Calculated properties

formula  symmetry  case  functional  remark  result  measured
tetragonal Ta2Co  I4/mcm  -  GGA-PBEsol  -  E_form -0.27 eV atom⁻¹  -
CuGaS2  P4/mmm  -  PBE+D3(BJ)  -  mean density of states in a window of roughly ±0.2 eV centred on E_F 0.372 states/eV per atom; mean Fermi speed 7.048 10⁵ m/s  -
Ba3WO6  R-3  -  GGA-PBEsol  -  electron effective mass 0.95 mₑ  -
TaNbC2  R-3m  -1.5% biaxial strain in the (0001) plane  GGA-PBE  without LO-TO splitting  ω_max(Γ) 665 cm-1  -
monoclinic PtPdMn2  C2/m  -  GGA-PBEsol  not the ground state  Mn-site bond length averaged over the 12 nearest neighbours 2.737 angstrom  -
rhombohedral NiAg  R-3m  -  EAM (force field)  without LO-TO splitting  ω_max(Γ) 225 cm-1  -
tetragonal LiCuIn2Se4  I-4  ε_biax = -3.6% in the (001) plane  LDA  -  ΔE vs. the undeformed cell 11.04 meV per atom; average in-plane normal stress (+ tensile, − compressive) -2.096 GPa  -
orthorhombic Ta2NbN3  Amm2  -  optB86b-vdW  doubtful  mean density of states in a window of roughly ±0.2 eV centred on E_F 0.051 states/eV per atom  -
orthorhombic ordered Mo0.75W0.25S2  Imm2  +1.5% axial strain along [100] at fixed cross-section  LDA  doubtful  electron effective mass 0.58 mₑ  -
Ba3SnO4  -  2D sheet, at the lattice parameters of Sr3SnO4  HSE06  -  computed lowest direct bandgap 1.828 eV  -
SnSSe  -  2D sheet  SCAN  doubtful: it includes the strain energy of another functional's geometry  E_form -0.39 eV atom⁻¹  -
rhombohedral KBiO2  R-3m  -  PBE+D4  -  bulk modulus 71 GPa  -
α-calcium fluoride  -  +2.25% shear, axes [001] and [110]  r²SCAN  -  lowest q = 0 optical phonon frequency ν_opt (minus sign if imaginary) 251.8 cm-1; one-third of the trace of the high-frequency dielectric tensor 2.192; directionally averaged long-wavelength refractive index 1.480  unstrained CaF2 (Fm-3m): electronic permittivity = 2.04, refractive index = 1.43 (mean index)
alpha-silicon nitride  -  -  GGA-PBEsol  without LO-TO splitting  ω_max(Γ) 1013 cm-1  highest zone-centre phonon = 1034 cm⁻¹ (powder, Raman spectroscopy at room temperature)
Ge2MnSe4  -  2D sheet  PET-OMat-S (machine-learned potential)  doubtful: it includes the strain energy of another functional's geometry  E_form -0.32 eV atom⁻¹  -
ScGaAl2N4  P3m1  -1.5% biaxial strain in the (0001) plane  GGA-PBEsol  -  volume 11.4 A^3/atom  -
trigonal SnSi2Ge3  P3m1  ε_biax = +1% in the (0001) plane  optB88-vdW  -  mean density of states in a window of roughly ±0.2 eV centred on E_F 0.036 states/eV per atom  -
CaZn2Cu3  Cmmm  -  r²SCAN  -  cell parameter a 5.223 angstrom; cell parameter along the b axis 8.818 angstrom; c-axis lattice parameter 4.086 angstrom; density ρ 6.379 g/cm^3; mean nearest-neighbour (NN) spacing 2.592 angstrom; minimum distance from Ca to its nearest neighbors 2.978 angstrom  -
Li3AgCl3Br  I4mm  +2% uniaxial strain along [110], other dimensions held  GGA-PBE  -  static dielectric constant 16.8  -
CsFeBO3  P212121  -  PBE+U  -  volume 16.2 A^3/atom  -
orthorhombic Si2CN4  Aea2  -  MACE-MPA-0 (machine-learned potential)  -  E_form -0.73 eV atom⁻¹  -
hexagonal LaY  P-6m2  ε_biax = +3.6% in the (0001) plane  GGA-PBEsol  -  lattice strain Δd/d_0 of the (0001) planes -2.217 %  -
tetragonal ordered Mo0.5W0.5O3  P4mm  ε_biax = +2.4% in the (110) plane  WC  -  volume 14.6 A^3/atom  -
tetragonal ordered GaP0.25As0.75  P-4m2  -  PBE+D3(BJ)  -  volume 22.4 A^3/atom  -